First-principles data

Within HSE06@PBE, ZnSnO3 (zinc tin trioxide) in R3c, rhombohedral ((0001)-plane biaxial strain: +3%) is found to have a calculated min. direct gap of 2.475 eV. Experimentally, unstrained ZnSnO3 (R3c) has a band gap of 3.4 eV.
Li2TaNbO6 in R3 (-2% biaxial strain in the (0001) plane) was studied in HSE06@PBE, where its calculated min. direct gap equals 5.520 eV.
Cr2O3 in R-3c was studied in PBE, where its calculated min. direct gap equals 1.566 eV. When Cr2O3 (corundum, R-3c) is measured, the smallest direct gap is 3.2 eV (film, 300 K, UV-Vis-IR absorption).
InGaAlSb3 in Imm2 was studied in HSE06@PBE, where its calculated min. direct gap equals 0.877 eV.
WMoSTe2Se in Pmn2_1, orthorhombic ((010)-plane biaxial strain: +2.4%) was studied in PBE+D3(BJ), where its calculated min. direct gap equals 0.755 eV.
ordered Zn0.5Cd0.5Te in P3m1, trigonal was studied in HSE06@PBE, where its calculated min. direct gap equals 1.340 eV.
zinc-blende ZnS was studied in PBEsol, where its calculated min. direct gap equals 1.873 eV. Experimentally, ZnS (F-43m) has a band gap of 3.8 eV (cubic, single crystal).
MgCa2TeO6 in Fm-3m, cubic was studied in HSE06, where its calculated min. direct gap equals 4.347 eV.
Within HSE06@PBE, cubic barium zirconium oxide is found to have a calculated min. direct gap of 5.290 eV. When BaZrO3 (Pm-3m) is measured, the smallest direct gap is 4.89 eV (cubic perovskite, UV-visible transmittance).
Within PBEsol, wurtzite cadmium(II) telluride (uniaxial strain ε = -0.5% along [1-100]) is found to have a calculated min. direct gap of 0.700 eV. Experimentally, CdTe (P63mc) has a band gap of 1.47 eV (film, UV-Vis absorption).
Within HSE06@PBE, K4ZnBiAs in R3m, rhombohedral ((10-10)-plane biaxial strain: +0.5%) is found to have a calculated min. direct gap of 0.963 eV.
Within r2SCANh, GeBiSbTe4 in R-3m, rhombohedral is found to have a calculated min. direct gap of 0.914 eV. Measurements on GeBiSbTe4 (R-3m) find a band gap of 0.2 eV (trigonal).
MgSb2O6 (magnesium antimonate) in P-42_1m, tetragonal was studied in r²SCAN (remark: doubtful), where its calculated min. direct gap equals 0.741 eV. Experimentally, MgSb2O6 (P42/mnm) has an optical gap of 4.3 eV (powder, optical).
ordered Hf0.5Ti0.5O2 in P-4m2, tetragonal was studied in PW91, where its calculated min. direct gap equals 2.363 eV.
Y3ScO6 in R3, rhombohedral was studied in PBEsol, where its calculated min. direct gap equals 4.569 eV.
Within r2SCAN+D3(BJ), Ga2AlP2As in P3m1, trigonal (uniaxial strain ε = +1% along [1-100]) is found to have a calculated min. direct gap of 1.893 eV.
ZrSi2N4 in Pm, monoclinic was studied in LDA, where its calculated min. direct gap equals 2.189 eV.
ScInGa2O6 in P3m1, trigonal (under 2 GPa) was studied in HSEsol, where its calculated min. direct gap equals 3.637 eV.
Within HSE06@PBE, cubic gallium monoarsenide (uniaxial strain ε = +2% along [111]) is found to have a calculated min. direct gap of 1.068 eV. Experiment gives unstrained GaAs (zincblende, F-43m) a band gap of 1.43 eV.
ordered Si0.5Sn0.5 in P6_3mc, hexagonal was studied in PBEsol (remark: doubtful: the gap is so narrow that the bands may be crossed or inverted), where its calculated min. direct gap equals 0.038 eV.
Within HSE06, InAlCO in P63mc is found to have a calculated min. direct gap of 1.322 eV.
Within HSE06, Sc2Ge2Te5 in P-3m1 (+1% biaxial strain in the (11-20) plane, other dimensions held) is found to have a calculated min. direct gap of 1.147 eV.
Within HSE06@PBE, K5SnAs3 in P2_1/c, monoclinic is found to have a calculated min. direct gap of 1.258 eV.
Zn3S2Se in P3m1, trigonal (under 3 GPa) was studied in PBE0, where its calculated min. direct gap equals 3.650 eV.
Within GW (G₀W₀@PBE), CuAu-ordered GaP0.5As0.5 in P-4m2, tetragonal ((100)-plane biaxial strain: +2%) is found to have a calculated min. direct gap of 1.119 eV. As measured, GaP0.5As0.5 (alloy, F-43m) has a smallest direct gap of 2.04 eV (polycrystal, 1e+17 carriers per cm³, 300 K, electroreflectance).
Within PBE, GaAlO3 in I4/mcm, tetragonal is found to have a calculated min. direct gap of 0.547 eV. Experimentally, GaAlO3 (alloy, R-3c) has a band gap of 6.45 eV (film, XPS energy-loss onset).
monoclinic HfO2 in P21/c (+2% biaxial strain in the (001) plane) was studied in HSE06@PBE, where its calculated min. direct gap equals 5.839 eV. In experiments on unstrained HfO2 (monoclinic, P21/c), the smallest direct gap is 5.61 eV (powder, 300 K, diffuse reflectance).
TiGeO4 in Cmmm (-0.8% biaxial strain in the (001) plane) was studied in GW (G₀W₀@PBE), where its calculated min. direct gap equals 2.732 eV.
Cs2HF in R-3m, rhombohedral (uniaxial strain ε = +2.4% along [0001]) was studied in HSE06@PBE, where its calculated min. direct gap equals 4.402 eV.
Mo4SSe6Te in Pm (+4.5% uniaxial strain along [010]) was studied in LDA, where its calculated min. direct gap equals 1.071 eV.
Within r²SCAN, tetragonal Ruddlesden-Popper Sr3Hf2O7 in I4/mmm (-1.6% biaxial strain in the (001) plane) is found to have a calculated min. direct gap of 4.571 eV.
Na2GeO3 (sodium metagermanate) in Cmc2_1, orthorhombic (lattice parameters set to Na2SiO3 values) was studied in HSE06@PBE, where its calculated min. direct gap equals 5.312 eV.